compound	symmetry	system	measured	theory	cell volume per atom [Å^3/atom]
tetragonal SrCuO$_2$	-	uniaxial [100] strain of +2.25%	-	HSEsol	12.9
tetragonal intermetallic ScPt$_2$Sn	#123	-	ScPt2Sn (Fm-3m): volume = 17.28 Å³/atom (diffraction)	r2SCAN	17.8